Simulation summary

MAX-phase niobium gallium carbide (ε_biax = +2.4% in the (10-10) plane) was studied in r2SCAN+D3(BJ)-ATM, where its cell volume per atom equals 14.8 Å^3/atom.

Ag3 Ni3 O4 (space group R-3m) was studied in PBEsol (remark: doubtful), where its cell volume per atom equals 13.5 Å^3/atom.

Within MS-PBEl, FrCsPb2F6 (space group Fm-3m) is found to have a cell volume per atom of 23.8 Å^3/atom.

Within PET-OMat-S (machine-learned potential), Rb2HfBr4I2 (space group C2/m) (+2.4% uniaxial strain along [010]) is found to have a cell volume per atom of 41.6 Å^3/atom.

Within HSE06, In1 Li1 Nb1 Rh1 (space group F-43m) is found to have a cell volume per atom of 15.5 Å^3/atom.

Within MS-PBEl, Fe4 Hf1 Si3 (space group P4/mmm) is found to have a cell volume per atom of 11.4 Å^3/atom.

Ge3 Os1 Y1 (space group I4mm) was studied in HSE06, where its cell volume per atom equals 19.1 Å^3/atom.

In1 N4 Sc1 Y2 (space group P4mm) (ε_biax = +2% in the (001) plane) was studied in PBEsol, where its cell volume per atom equals 13.5 Å^3/atom.

Within LDA, TiRuCoGa (space group F-43m) (at 8 GPa) is found to have a cell volume per atom of 12.1 Å^3/atom.

B1 K1 Mg1 O3 (space group C2/c) was studied in PBEsol, where its cell volume per atom equals 11.6 Å^3/atom. Experiment gives B1 K1 Mg1 O3 (P213) a volume of 13.30 Å³/atom (295 K, diffraction).

Within SevenNet-0 (machine-learned potential), Co2 Sc3 Sn1 (space group P4/mmm) is found to have a cell volume per atom of 17.9 Å^3/atom.

As1 Ca1 K1 (space group P4/nmm) was studied in r2SCAN, where its cell volume per atom equals 33.4 Å^3/atom.

Co2 Sn2 Sr1 (space group I4/mmm) was studied in r2SCAN, where its cell volume per atom equals 20.9 Å^3/atom.

Within PET-OMAD-S (machine-learned potential), Nb1 V1 (space group Cmmm) is found to have a cell volume per atom of 15.3 Å^3/atom.

Within r2SCAN, Al1 Ga3 P1 Sb3 (space group Cm) is found to have a cell volume per atom of 26.6 Å^3/atom.

Bi4 Ca1 Mg5 (space group P-3m1) was studied in PBEsol, where its cell volume per atom equals 28.5 Å^3/atom.

pirquitasite (AZTS) (space group I-4) (under an applied pressure of 4 GPa) was studied in HSE06, where its cell volume per atom equals 21.9 Å^3/atom.

alpha-tungsten(VI) chloride (under an applied pressure of 4 GPa) was studied in r2SCAN+D3(BJ), where its cell volume per atom equals 21.6 Å^3/atom. When WCl6 (R-3) at ambient pressure is measured, the volume is 25.50 Å³/atom (diffraction).

Within LDA, Ag4 Al1 Ca1 (space group F-43m) is found to have a cell volume per atom of 18.5 Å^3/atom.

Mg1 O6 Zn5 (space group P-3m1) was studied in r2SCAN+D4, where its cell volume per atom equals 9.6 Å^3/atom.

F1 Na3 Te1 (space group Pm-3m) (under an applied pressure of 6 GPa) was studied in LDA, where its cell volume per atom equals 16.9 Å^3/atom.

InAlGa2TeSe3 (space group Cm) (+0.8% biaxial strain in the (100) plane) was studied in PET-MAD-S 1.6+D3(BJ) (machine-learned potential), where its cell volume per atom equals 27.7 Å^3/atom.

Within PBEsol, CoPt2Pd2 (space group I4mm) is found to have a cell volume per atom of 14.0 Å^3/atom.

Within HSE06, In2 Ni6 Sc3 Zn1 (space group Immm) is found to have a cell volume per atom of 14.7 Å^3/atom.

molybdenum(IV) sulfide (space group P42/mnm) was studied in SCAN, where its cell volume per atom equals 18.4 Å^3/atom. In experiments on MoS2 (R3m), the volume is 17.73 Å³/atom (diffraction).

Within PET-MAD-S 1.6 (machine-learned potential), defect stannite ZnGa2Se4 (space group I-42m) is found to have a cell volume per atom of 24.1 Å^3/atom.

Within PBEsol, Ca1 Cu2 (space group Imma) is found to have a cell volume per atom of 17.7 Å^3/atom.

Within PBEsol, Ba2CaAl (space group P4/mmm) is found to have a cell volume per atom of 41.0 Å^3/atom.

Within PBEsol, As1 Ga1 In1 Sb1 (space group Pm) is found to have a cell volume per atom of 28.4 Å^3/atom.

Within PET-MAD-S 1.6 (machine-learned potential), Ga2Al2P3Sb (space group Amm2) is found to have a cell volume per atom of 22.4 Å^3/atom.

Within GAM, Pb4 S4 Se1 Sn1 (space group R-3m) (ε_biax = -2% in the (0001) plane) is found to have a cell volume per atom of 28.4 Å^3/atom.

La4Pt4MgCd (space group C2/m) was studied in PBEsol, where its cell volume per atom equals 23.1 Å^3/atom.